First-principles data

AM05 predicts that a neutral Ba vacancy defect (site 2 of 2) in Ba3CaO9Sn2 (P-3m1, no. 164) (supercell of 30 atoms) has a density of electronic states g(E) within roughly 0.4 eV on either side of the Fermi level of 0.984 states/eV per atom.
r²SCAN0 gives an As atom occupying a Se lattice site in ordered InTe0.5Se0.5 (Cm, no. 8) (1 of 9 replaced) a calculated widest gap in the density of states around EF of 1.140 eV, a calculated electronic gap between occupied and empty levels of 0.113 eV and a highest spin moment of any atom of 0.328 μ_B.
MACE-MPA-0 (machine-learned potential) predicts that a neutral In antisite on the Y site in AgIn5Y3 (P31m, no. 157) (pure-element reservoirs, 27-atom supercell) has a formation energy E_f of 1.82 eV.
mBEEF gives Rb2MgMnF6 (P4/mmm) (remark: not the ground state) a highest spin moment of any atom of 4.656 μ_B.
DFT (PBEsol) predicts that the (100) surface of Ti2NiAs (P21/m) (9.3 Å film) has a work function Φ of 4.20 eV.
r²SCAN+D3(BJ) predicts that Al6NbPt6Ti3 (Pmm2, no. 25) has a V/N of 15.1 Å^3/atom.
r2SCAN meta-GGA gives a neutral Au antisite on the Zn site in Au4MgScZn2 (R-3m, no. 166) (supercell of 32 atoms) an average nearest-neighbor outward relaxation at the defect site of 0.107 Å and a greatest distance moved by any host atom of 0.320 Å.
PET-MAD-S 1.6 (machine-learned potential) predicts that AlCu2Pd (F-43m, no. 216) has a V/N of 12.9 Å^3/atom.
DFT-LDA gives CoTe (P4/nmm, no. 129) a density of electronic states g(E) within roughly 0.4 eV on either side of the Fermi level of 0.992 states/eV per atom.
DFT-LDA predicts that CHf2Zn(10-10) (P6_3/mmc, no. 194) (film thickness 14.0 Å) has a work function Φ of 3.59 eV.
DFT (PBEsol) gives the (110) surface of Sc5Se4S (I4/m) (12.0 Å film) a density of electronic states g(E) within roughly 0.2 eV on either side of the Fermi level of 0.539 states/eV per atom.
r2SCAN meta-GGA gives the (010) surface of Mg2La3In4 (C2/m) (5.0 Å film) a specific surface energy of 0.93 J/m^2.
r²SCAN+D4 predicts that ordered Cd0.8Zn0.2Te(100) (I-4, no. 82) (film thickness 10.1 Å) (remark: doubtful: it includes the strain energy of another functional's geometry) has a specific surface energy of 0.60 J/m^2.
HSE06 hybrid DFT predicts that Mg2Pt2Rh2ScTi (P-42m, no. 111) has a V/N of 15.4 Å^3/atom.
revPBE0 gives Cs2MgBrCl3 (Immm) an incompressibility of 14 GPa.
HSE06 hybrid DFT gives Ag4Cu (P4/mmm, no. 123) a calculated bandgap energy of 0.00 eV.
LAK predicts that C15 Ir2Yb has a density of electronic states g(E) within roughly 0.4 eV on either side of the Fermi level of 0.780 states/eV per atom.
DFT (PBEsol) predicts that Ti2VSi2Ge (Cmmm) (remark: without LO-TO splitting) has a highest-frequency Γ mode without LO–TO splitting of 391 1/cm.
r2SCAN meta-GGA gives AgO8ScTe2(010) (Cmmm, no. 65) (film thickness 10.7 Å) an ionisation energy of 5.83 eV.
r²SCAN+rVV10 gives the (111) surface of VPd3 (Pm-3m) (11.1 Å film) a net magnetization of 0.43 μB per atom.
r2SCAN meta-GGA gives a neutral vanadium vacancy defect in IrO5V (C2/c, no. 15) (supercell of 28 atoms) a density of electronic states g(E) within roughly 0.4 eV on either side of the Fermi level of 0.353 states/eV per atom, a spin polarization around the Fermi energy of 24.25 %, a total spin magnetic moment of the cell of 3.028 μ_B and a highest spin moment of any atom of 0.779 μ_B.
DFT (PBEsol) predicts that a neutral Ca antisite on the Mg site (next to 2 Ca and 10 Mg) in CaMg14Zr (P-6m2, no. 187) (pure-element reservoirs, 32-atom supercell) has a formation energy E_f of 0.37 eV.
HSE06 hybrid DFT predicts that Cu2GeS3(010) (Fdd2, no. 43) (film thickness 5.6 Å) has an ionisation energy of 5.83 eV.
HSE12s gives LaSiZn (P6_3/mmc, no. 194) a calculated bandgap energy of 0.00 eV.
r2SCAN meta-GGA gives a Hf atom occupying a Sr lattice site in P2RhRuSr (I-4m2, no. 119) (1 of 5 replaced) (remark: doubtful: the cell's symmetry or starting geometry may have kept it from a lower structure) a unit cell dimension a of 4.014 Å, a c of 10.19 Å, an average distance from the dopant site to its 16 nearest neighbors of 3.110 Å and an atomic volume change ΔΩ/Ω0 of -11.55 %.
HSE06 hybrid DFT gives a Ga atom occupying a Si lattice site in O5SiW (C2/c, no. 15) (1 of 4 replaced) a calculated widest gap in the density of states around EF of 3.551 eV, a calculated electronic gap between occupied and empty levels of 0.000 eV, a total spin magnetic moment of the cell of 0.997 μ_B and a highest spin moment of any atom of 0.109 μ_B.
HSE06 hybrid DFT gives Lu2Pt (Pnma, no. 62) (remark: doubtful: it includes the strain energy of another functional's geometry) an E_form of -1.08 eV/atom.
PET-OMat-S (machine-learned potential) predicts that Ru4AlGe5 (Amm2) (remark: doubtful: the cell and its end members may not have kept one structure) has a mixing energy relative to Ru2Al3 and Ru2Ge3 in the I4/mmm structure of -9.136 meV/atom.
BEEF-vdW gives CaNbO3 (R3c, no. 161) a density of electronic states g(E) within roughly 0.2 eV on either side of the Fermi level of 0.345 states/eV per atom.
DFT-LDA predicts that a Si atom occupying a C lattice site in CTe2Y4 (P-1, no. 2) (1 of 5 replaced) has a density of electronic states g(E) within roughly 0.4 eV on either side of the Fermi level of 0.673 states/eV per atom.
PET-MAD-S 1.6 (machine-learned potential) gives AlAs3Ga4InN3 (P1, no. 1) a V/N of 16.8 Å^3/atom.
HSE06 hybrid DFT gives BiInO3 (R3c) a V/N of 14.6 Å^3/atom. Experiment gives BiInO3 (Pna21) a volume of 13.99 Å³/atom (diffraction).